Calculations on YAu2Si2 [I4/mmm] with isotropic Eliashberg theory in r2SCAN yield a r2SCAN-based critical temperature within the isotropic Migdal–Eliashberg formalism of 0.2 K. Calculations on Sc2Mg2Ag [I4/mmm] with isotropic Eliashberg theory in r2SCAN yield a r2SCAN-based critical temperature within the isotropic Migdal–Eliashberg formalism of 0.1 K. Calculations on Ti4AlN2 [Cmcm] with isotropic Eliashberg theory in r2SCAN yield a r2SCAN-based critical temperature within the isotropic Migdal–Eliashberg formalism of 0.2 K. Calculations on Zr4ZnGa3 [Pmm2] with isotropic Eliashberg theory in r2SCAN yield a r2SCAN-based critical temperature within the isotropic Migdal–Eliashberg formalism of 0.3 K. Calculations on LaIrSi3 [I4mm] with isotropic Eliashberg theory in r2SCAN yield a r2SCAN-based critical temperature within the isotropic Migdal–Eliashberg formalism of 0.6 K. When it is measured, the superconducting temperature is 0.72 K (from the heat capacity's jump, on a polycrystal). Calculations on Sc3CO2 [Immm] with isotropic Eliashberg theory in r2SCAN yield a r2SCAN-based critical temperature within the isotropic Migdal–Eliashberg formalism of 0.0 K. With isotropic Eliashberg theory in r2SCAN, we obtain for NiPd3Si4 [P2_1/m] a r2SCAN-based critical temperature within the isotropic Migdal–Eliashberg formalism of 0.0 K. Calculations on ThPtAl [P-62m] with isotropic Eliashberg theory in r2SCAN yield a r2SCAN-based critical temperature within the isotropic Migdal–Eliashberg formalism of 0.0 K. With isotropic Eliashberg theory in r2SCAN, we obtain for ScNi3B2 [Imma] a r2SCAN-based critical temperature within the isotropic Migdal–Eliashberg formalism of 0.0 K. With isotropic Eliashberg theory in r2SCAN, we obtain for MnP-type PtGe [Pnma] a r2SCAN-based critical temperature within the isotropic Migdal–Eliashberg formalism of 0.0 K. In experiments on it, the superconducting temperature is 0.4 K. Calculations on Sc4AsS3 [I4/mmm] with isotropic Eliashberg theory in r2SCAN yield a r2SCAN-based critical temperature within the isotropic Migdal–Eliashberg formalism of 1.6 K. Calculations on ThNiAl [P-62m] with isotropic Eliashberg theory in r2SCAN yield a r2SCAN-based critical temperature within the isotropic Migdal–Eliashberg formalism of 0.0 K. Calculations on TaGeSi [P3_212] with isotropic Eliashberg theory in r2SCAN yield a r2SCAN-based critical temperature within the isotropic Migdal–Eliashberg formalism of 4.6 K. Calculations on Mo2Ga2C [P63/mmc] with isotropic Eliashberg theory in r2SCAN yield a r2SCAN-based critical temperature within the isotropic Migdal–Eliashberg formalism of 0.0 K. Calculations on Ca3Cu4Si4 [Immm] with isotropic Eliashberg theory in r2SCAN yield a r2SCAN-based critical temperature within the isotropic Migdal–Eliashberg formalism of 0.1 K. With isotropic Eliashberg theory in r2SCAN, we obtain for ThPtGa [P-62m] a r2SCAN-based critical temperature within the isotropic Migdal–Eliashberg formalism of 0.0 K. Calculations on La3ZnO [Imma] with isotropic Eliashberg theory in r2SCAN yield a r2SCAN-based critical temperature within the isotropic Migdal–Eliashberg formalism of 2.5 K. With isotropic Eliashberg theory in r2SCAN, we obtain for Ti3C2N [Immm] a r2SCAN-based critical temperature within the isotropic Migdal–Eliashberg formalism of 0.5 K. Calculations on NbPS [Immm] with isotropic Eliashberg theory in r2SCAN yield a r2SCAN-based critical temperature within the isotropic Migdal–Eliashberg formalism of 3.5 K. As measured, it has a superconducting temperature of 12 K. Calculations on Dy2Pd2Ga [Immm] with isotropic Eliashberg theory in r2SCAN yield a r2SCAN-based critical temperature within the isotropic Migdal–Eliashberg formalism of 0.8 K. With isotropic Eliashberg theory in r2SCAN, we obtain for TiCu3Zn [Cmcm] a r2SCAN-based critical temperature within the isotropic Migdal–Eliashberg formalism of 0.0 K. Calculations on HfZr2N3 [P-3m1] with isotropic Eliashberg theory in r2SCAN yield a r2SCAN-based critical temperature within the isotropic Migdal–Eliashberg formalism of 13.2 K. Calculations on Ti4GaN2 [Cmcm] with isotropic Eliashberg theory in r2SCAN yield a r2SCAN-based critical temperature within the isotropic Migdal–Eliashberg formalism of 0.0 K. Calculations on ScHf2N3 [P-3m1] with isotropic Eliashberg theory in r2SCAN yield a r2SCAN-based critical temperature within the isotropic Migdal–Eliashberg formalism of 4.1 K. Calculations on kotulskite (PdTe) [P63/mmc] with isotropic Eliashberg theory in r2SCAN yield a r2SCAN-based critical temperature within the isotropic Migdal–Eliashberg formalism of 5.4 K. As measured, PdTe (P63/mmc) has a superconducting temperature of 3.85 K (B8_1). With isotropic Eliashberg theory in r2SCAN, we obtain for Y2MoRu3 [P6_3/mmc] a r2SCAN-based critical temperature within the isotropic Migdal–Eliashberg formalism of 4.3 K. Calculations on Hf3ZrO [Cm] with isotropic Eliashberg theory in r2SCAN yield a r2SCAN-based critical temperature within the isotropic Migdal–Eliashberg formalism of 0.6 K. With isotropic Eliashberg theory in r2SCAN, we obtain for BaNb7O9 [P4/mmm] a r2SCAN-based critical temperature within the isotropic Migdal–Eliashberg formalism of 0.0 K. With isotropic Eliashberg theory in r2SCAN, we obtain for La5AsS4 [I4/mmm] a r2SCAN-based critical temperature within the isotropic Migdal–Eliashberg formalism of 0.0 K. With isotropic Eliashberg theory in r2SCAN, we obtain for In3HfO6 [R-3] a r2SCAN-based critical temperature within the isotropic Migdal–Eliashberg formalism of 5.7 K. Calculations on MgZr3Zn4 [I4/mmm] with isotropic Eliashberg theory in r2SCAN yield a r2SCAN-based critical temperature within the isotropic Migdal–Eliashberg formalism of 0.0 K. With isotropic Eliashberg theory in r2SCAN, we obtain for Cu8Ga [I4/mmm] a r2SCAN-based critical temperature within the isotropic Migdal–Eliashberg formalism of 0.0 K.